Computed values

Formula; Space group; lab value; Functional; Computed Eg (direct) [eV]
cubic PbTiO3; Pm-3m; -; GLLB-SC; 3.055
YNbO4; P-4m2; YNbO4 (monoclinic fergusonite, C2/c): band gap = 4.56 eV (powder, 300 K, diffuse reflectance); AM05; 2.113